## H8As2ClF (F-43m, No. 216)
hybrid DFT (HSE06) results
calculated bandgap energy: 6.18 eV

## Ba3SrTaNbO9 (P3m1, No. 156), biaxial ε_∥ = +2%, (0001) plane
evGW@r2SCAN results
calculated bandgap energy: 5.35 eV

## RbSeO2F (P21/m)
TASK results
calculated bandgap energy: 4.78 eV

## CsCoC4O4 (I-4, No. 82)
DFT-PBEsol results
calculated bandgap energy: 3.85 eV

## Ru3Ni2Cu (P4mm, No. 99), biaxial ε_∥ = -1.5%, (001) plane
DFT-PBEsol results
calculated bandgap energy: 0.00 eV

## K2InAsI6 (R3, No. 146)
DFT (r2SCAN) results
calculated bandgap energy: 0.45 eV

## BaZrO3 (barium zirconium oxide) (R-3, No. 148), fixed SrZrO3 cell
hybrid DFT (HSE06) results
calculated bandgap energy: 6.00 eV
expt.: unstrained BaZrO3 (Pm-3m): band gap 5.1 eV (powder, UV-vis diffuse reflectance)

## C14H16N2Se6 (P-1, No. 2), under 4 GPa
DFT (LDA) results
calculated bandgap energy: 0.70 eV

## ScInS2 (P6_3/mmc, No. 194), biaxial ε_∥ = +1%, (10-10) plane
WC results
calculated bandgap energy: 0.47 eV

## Li2TlAsS4 (I-42m, No. 121), biaxial ε_∥ = +1.5%, (100) plane
DD-r2SCANH results
calculated bandgap energy: 2.78 eV

## SiO2 (silicon(IV) oxide) (I4_1/amd, No. 141), +1% strain applied along the [100] axis
DD-RSH-CAM results
calculated bandgap energy: 11.80 eV
expt.: unstrained SiO2 (phase not stated): band gap 9.0 eV (indirect)

## MgSc2Ir (P4/mmm, No. 123)
HSEsol results
calculated bandgap energy: 0.00 eV

## Fe2ZnGa (I4/mmm, No. 139)
DFT (r2SCAN) results
calculated bandgap energy: 0.00 eV

## SnHg3S4 (P-43m, No. 215), biaxial ε_∥ = +1%, (001) plane
evGW0@PBEsol results
calculated bandgap energy: 0.89 eV

## FeCu (P4/mmm, No. 123)
HSE03 results
calculated bandgap energy: 0.00 eV

## SnGeSi4 (P3m1, No. 156)
HSE03 results
calculated bandgap energy: 0.52 eV